Formula, Symmetry, expt., Method, Result
LaCoZn2Ga, P4/mmm, -, r²SCAN, "absorption cross section per particle volume (C_abs/V) for a small sphere immersed in water, 400 to 700 nm 13 μm²/μm³; absorption cross section per particle volume (C_abs/V) for a small sphere immersed in water, 700 to 1350 nm 4.1 μm²/μm³"
rhombohedral MgTi3Ir4, #166, -, r²SCAN, total magnetic moment per atom 0.22 μB per atom
Zr2Pd4ZnAl, P-3m1, -, r²SCAN, electric field gradient V_zz at Zr -6.77 ×10²¹ V/m²; EFG asymmetry (Zr) 0.00; unsigned quadrupole coupling constant (QCC) of Zr 28.8 MHz; highest pure quadrupole resonance frequency of zirconium 8.65 MHz; electric field gradient V_zz at Zn 6.55 ×10²¹ V/m²; EFG asymmetry (Zn) 0.00
orthorhombic VCrB3, #63, -, r²SCAN, heat of formation -0.64 eV atom⁻¹
monoclinic MnV2O4, #14, MnV2O4 (Fd-3m): volume 11.04 Å³/atom (diffraction), r²SCAN+U, V/N 10.1 Å³/atom
hexagonal Ba2In6Ge3, #189, -, r²SCAN, color coordinate L* 82; CIELAB red-green coordinate a* 2; yellowness (b*) -3; CIELAB chroma C* 3
Y3Ru2Rh, Cmmm, -, r²SCAN, product of resistivity and electron mean free path along the least favourable axis 11.6 ×10⁻¹⁶ Ω m²
triclinic PtSi3As2, #1, -, r²SCAN + SOC, valence-band spin splitting 26 meV; spin splitting Δ_CB 3 meV; coefficient α of the linear-in-k spin splitting in the conduction band 0.18 eV Å
trigonal WTeSe, #164, -, r²SCAN+rVV10, heat of formation -0.32 eV atom⁻¹
hexagonal NbReSi, #189, -, r²SCAN, wavelength of the dip in reflectivity 740 nm; dip reflectivity R_dip 46 %
Ni2CuAl, Fm-3m, -, r²SCAN + SOC, Ni orbital moment for magnetization along the a axis 0.014 μB
monoclinic AgRuF7, #14, -, r²SCAN+rVV10, electron m* (∥ b) 0.98 mₑ
C10H13N3O3, P-1, -, r²SCAN+rVV10, energy above the ground-state hull 255 meV atom⁻¹; cohesive energy per atom 4.71 eV atom⁻¹; mass per unit volume 1.51 g/cm³
tetragonal CuGaCl4, #112, -, r²SCAN shifted to the HSE06 gap, photon energy at which the direct absorption coefficient reaches 1 μm⁻¹ 3.89 eV; calculated blueshift of the absorption onset from the bandgap 0.10 eV; photon energy at which the direct absorption coefficient reaches 10 μm⁻¹ 4.58 eV; absorption coefficient at 589 nm from direct transitions 0.00 per μm; ideal solar conversion efficiency of a 0.5 micron thick PV cell without phonon-assisted absorption 0.1 %
orthorhombic Mg14CrCu, #38, -, r²SCAN, closest Mg–Cu contact distance 2.92 Å; closest Mg–Cr contact distance 2.94 Å; Mg–Mg nearest-neighbor distance 3.01 Å
tetragonal ScIr4Zn8, #139, -, r²SCAN, "3d orbital population per Sc atom (occupied states) 1.9; scandium 3d band centre (filled states only, Fermi level at zero) -2.41 eV; 5d orbital population per Ir atom (occupied states) 8.5; iridium 5d band centre (filled states only, Fermi level at zero) -2.83 eV; 3d orbital population per Zn atom (occupied states) 10; zinc 3d band centre (filled states only, Fermi level at zero) -7.46 eV"